Computed values

cubic ScCdPt4 (F-43m)
functional: MACE-MPA-0 (machine-learned potential)
remark: without LO-TO splitting
highest optical phonon frequency at Γ: 240 cm⁻¹

tetragonal CuY3N2S2 (P-4m2)
functional: MACE-MPA-0 (machine-learned potential)
remark: without LO-TO splitting
highest optical phonon frequency at Γ: 489 cm⁻¹

P2Se5 (Fdd2), on the lattice of As2Se5
functional: PBEsol
remark: without LO-TO splitting
highest optical phonon frequency at Γ: 400 cm⁻¹

tetragonal Ru2Ni (I4/mmm)
functional: MACE-MPA-0 (machine-learned potential)
remark: without LO-TO splitting
highest optical phonon frequency at Γ: 216 cm⁻¹

Mo2Pt2Se7Te (P3m1)
functional: r2SCAN+rVV10
remark: doubtful: a missing or small moment may come from starting with too little spin, or none; without LO-TO splitting
highest optical phonon frequency at Γ: 272 cm⁻¹

CsCl-type cobalt monosilicide (Pm-3m), -2.25% biaxial strain in (001), no Poisson relaxation
functional: PET-OMat-S (machine-learned potential)
remark: without LO-TO splitting
highest optical phonon frequency at Γ: 307 cm⁻¹
experiment: unstrained CoSi (B20 cubic, P213): highest zone-centre phonon 423.4 cm⁻¹ (single crystal, 40 K, inelastic neutron scattering)

monoclinic Ba3LaO4 (C2/m), -4.5% biaxial strain in (001), no Poisson relaxation
functional: SevenNet-0 (machine-learned potential)
remark: without LO-TO splitting
highest optical phonon frequency at Γ: 354 cm⁻¹

trigonal BaSi2 (P-3m1), +1.5% biaxial strain in the (10-10) plane, other dimensions held
functional: HSE06
remark: without LO-TO splitting
highest optical phonon frequency at Γ: 401 cm⁻¹
experiment: BaSi2 (orthorhombic, Pnma): highest zone-centre phonon 486 cm⁻¹ (film, Raman microscopy)

tetragonal Y2FeZnC (P4/mmm), uniaxial strain ε = +2.4% along [110]
functional: PBEsol
remark: without LO-TO splitting
highest optical phonon frequency at Γ: 758 cm⁻¹

rhombohedral ScAl3N4 (R3m)
functional: r2SCAN
remark: without LO-TO splitting
highest optical phonon frequency at Γ: 832 cm⁻¹

MgPtCuIn (F-43m)
functional: SG4
remark: without LO-TO splitting
highest optical phonon frequency at Γ: 262 cm⁻¹

rhombohedral LaNaO2 (R-3m)
functional: PBEsol
remark: without LO-TO splitting
highest optical phonon frequency at Γ: 477 cm⁻¹

rhombohedral InGeTe2 (R-3m), (0001) plane strained biaxially by +3%
functional: r2SCAN
remark: without LO-TO splitting
highest optical phonon frequency at Γ: 138 cm⁻¹

cubic V6CuNi (Pm-3)
functional: PET-OMat-S (machine-learned potential)
remark: without LO-TO splitting
highest optical phonon frequency at Γ: 334 cm⁻¹

orthorhombic PdPtGeSi (Pmc2_1)
functional: MACE-MPA-0 (machine-learned potential)
remark: without LO-TO splitting
highest optical phonon frequency at Γ: 331 cm⁻¹

trigonal Cu3CdZn2O6 (P3m1)
functional: MACE-MPA-0 (machine-learned potential)
remark: without LO-TO splitting
highest optical phonon frequency at Γ: 525 cm⁻¹

orthorhombic magnesium thiogallate (Cmcm)
functional: PBEsol
remark: without LO-TO splitting
highest optical phonon frequency at Γ: 355 cm⁻¹

tetragonal platinum(II) sulfide, (110) plane strained biaxially by -0.8%
functional: PBEsol
remark: without LO-TO splitting
highest optical phonon frequency at Γ: 480 cm⁻¹

monoclinic In2AlGaAs2Sb2 (Pm), (001) plane strained biaxially by +3%
functional: r2SCAN
remark: without LO-TO splitting
highest optical phonon frequency at Γ: 314 cm⁻¹

rhombohedral SrRuZnH6 (R3m)
functional: PBEsol
remark: without LO-TO splitting
highest optical phonon frequency at Γ: 1908 cm⁻¹

cubic AuPbSb (F-43m)
functional: HSE06
remark: without LO-TO splitting
highest optical phonon frequency at Γ: 84 cm⁻¹

orthorhombic TlInS (Cmcm), -2.4% biaxial strain in (001), no Poisson relaxation
functional: PBEsol
remark: without LO-TO splitting
highest optical phonon frequency at Γ: 213 cm⁻¹

wurtzite cadmium selenide, (10-10) plane strained biaxially by -2%
functional: PET-OMat-S (machine-learned potential)
remark: without LO-TO splitting
highest optical phonon frequency at Γ: 182 cm⁻¹

hexagonal Ti3Co2Ir3 (P-62m)
functional: PBEsol
remark: without LO-TO splitting
highest optical phonon frequency at Γ: 284 cm⁻¹